{"compound": "TiSi4C5", "space_group": "P3m1", "method": "DFT (PBEsol)", "formation energy [eV/atom]": -0.19}
{"compound": "NbWMo2Si8", "space_group": "P4/mmm", "method": "PET-OMat-S (machine-learned potential)", "remark": "without LO-TO splitting", "highest zone-center phonon [cm-1]": 423}
{"compound": "Cd₃Zn₂Al", "space_group": "Cmmm, #65", "method": "hybrid DFT (HSE06)", "calculated band gap [eV]": 0.00}
{"compound": "ZrVSe2Te2", "space_group": "P2/m", "method": "M06-SX", "largest spin moment on one atom [μB]": 1.988}
{"compound": "Fe₂CoSi", "space_group": "F4̄3m, #216", "system": "same cell size and shape as Fe₂CoGe", "method": "hybrid DFT (HSE06)", "magnetic moment [μB/atom]": 1.74, "measured": "unstrained Fe2CoSi (inverse Heusler Xa (Hg2CuTi type), F-43m): saturation moment per atom = 1.248 μB"}
{"compound": "C40 CrSi2", "space_group": "P6222", "system": "-2.4% uniaxial strain along [0001]", "method": "DFT (r2SCAN)", "energy relative to the unstrained cell [meV/atom]": 9.123, "uniaxial stress, positive in tension [GPa]": -10.74}
{"compound": "Ca₄YScS₆", "space_group": "C2/m, #12", "method": "MACE-MPA-0 (machine-learned potential)", "formation energy [eV/atom]": -2.04}
{"compound": "Na2ZnCl4", "space_group": "Cmmm", "method": "DFT (r2SCAN)", "lowest optical phonon at the zone centre (negative if imaginary) [cm⁻¹]": 73.79, "mean electronic relative permittivity": 2.598, "long-wavelength refractive index (mean over directions)": 1.612}
{"compound": "half-Heusler ZrPdGe", "method": "MS2", "remark": "doubtful: the cell isn't fully relaxed", "volume [Å³/atom]": 19.0}
{"compound": "AgAl", "space_group": "Amm2", "method": "hybrid DFT (HSE06)", "volume [Å³/atom]": 18.1, "measured": "AgAl (R-3m): volume = 17.18 Å³/atom (diffraction)"}
{"compound": "antiperovskite Cr₃GaN", "method": "MS0", "density of states within about 0.2 eV of the Fermi level [states/eV per atom]": 0.816}
{"compound": "CdMg₄S₄Se", "space_group": "I4̄m2, #119", "system": "-3% (110) biaxial strain", "method": "DFT (PBEsol)", "remark": "without LO-TO splitting", "highest zone-center phonon [cm-1]": 390}
{"compound": "epsilon1-copper germanide", "space_group": "Pmmn, #59", "system": "uniaxial strain ε = -1.5% along [001]", "method": "DFT (PBEsol)", "volume [Å³/atom]": 12.2}
{"compound": "RePt₅", "space_group": "Cmmm, #65", "method": "DFT (PBEsol)", "remark": "without LO-TO splitting", "highest zone-center phonon [cm-1]": 192}
{"compound": "Si₃C", "space_group": "Imm2, #44", "method": "DFT (PBEsol)", "lowest optical phonon at the zone centre (negative if imaginary) [cm⁻¹]": 62.71}
{"compound": "Y2AlN3", "space_group": "Immm", "system": "+2.4% biaxial strain in the (010) plane, other dimensions held", "method": "DFT-LDA", "energy relative to the unstrained cell [meV/atom]": 20.48, "mean in-plane stress, positive in tension [GPa]": 10.15}
{"compound": "ScAl₄P₅", "space_group": "I4̄, #82", "method": "DFT (PBEsol)", "static dielectric constant": 11.5}
{"compound": "TiTaCSi", "space_group": "Pmm2, #25", "system": "same cell size and shape as TiVCSi", "method": "DFT (r2SCAN)", "mean distance to the nearest neighbour [Å]": 2.209, "mean distance from the Ta site to its first shell of neighbours [Å]": 2.174}
{"compound": "Rb₃AuI₂", "space_group": "Immm, #71", "method": "DFT (PBEsol)", "remark": "without LO-TO splitting", "highest zone-center phonon [cm-1]": 85}
{"compound": "CdPb₃Sn₂Se₆", "space_group": "Pm, #6", "system": "3 GPa", "method": "DFT (PBEsol)", "lowest optical phonon at the zone centre (negative if imaginary) [cm⁻¹]": 19.65}
{"compound": "Sc₂CoPd", "space_group": "P4/mmm, #123", "method": "DFT (PBEsol)", "calculated band gap [eV]": 0.00}
{"compound": "Ti₄AsPS₄", "space_group": "P2/m, #10", "method": "r²SCAN+rVV10", "density of states within about 0.4 eV of the Fermi level [states/eV per atom]": 0.522}
{"compound": "Ba₆Se₃TeS₂", "space_group": "C2/m, #12", "method": "DFT (PBEsol)", "formation energy [eV/atom]": -2.03}
{"compound": "Ge₂LaNbO₆", "space_group": "R3, #146", "method": "r²SCAN+rVV10", "density [g/cm³]": 5.591, "mean distance to the nearest neighbour [Å]": 2.002, "lattice constant a [Å]": 5.899, "lattice constant c [Å]": 13.99, "mean distance from the La site to its 6 nearest neighbours [Å]": 2.475}